crystal, space group, case, functional, remark, V/N [Å³ per atom], measured
stannite-type Ag2ZnSnS4, -, -, HSE, -, 23.2, -
RbCsHgTe, F-43m, -, rMS-RPBEl, -, 48.5, -
MgBe5S2Te4, P3m1, -, r²SCAN, -, 21.4, -
BaCaCu, P4/nmm, -, r²SCAN, -, 33.8, -
Mo2VSi3, Amm2, -, MS1, -, 13.7, -
CdCN2, I-42d, (100) plane strained biaxially by -1.5%, HSE, -, 17.0, unstrained CdCN2 (R-3m): volume 13.10 Å³/atom (diffraction)
Ba2IrCu, R3m, at p = 2 GPa, r²SCAN, -, 32.5, -
SrPb5S6, C2/m, -, optPBE-vdW, -, 27.5, -
ScAsSe3, P21/m, -, LDA, -, 23.1, -
ZrMo2N3, P4/nmm, -, GGA-PBEsol, -, 10.4, -
Zr3C2, P-3m1, -, GGA-PBEsol, -, 15.3, -
2H-NbS2, -, (0001) plane strained biaxially by -1.2%, GFN1-xTB (tight binding), doubtful: it relaxed to a cell whose proportions differ from the given one's by over 8%, 15.3, -
Ag2HgSiO4, I-42m, -, GGA-PBEsol, -, 14.3, -
rock-salt PbSe, -, (110) plane strained biaxially by +2.4%, HSE, -, 30.3, "unstrained PbSe (Fm-3m): volume 28.45 Å³/atom (120 K, diffraction)"
Cs2BiSbN2, Cm, -, LDA, doubtful: it relaxed to a cell whose proportions differ from the given one's by over 8%, 32.5, -
wurtzite ZnSe, -, -, GGA-PBEsol, -, 22.4, volume 22.39 Å³/atom (diffraction)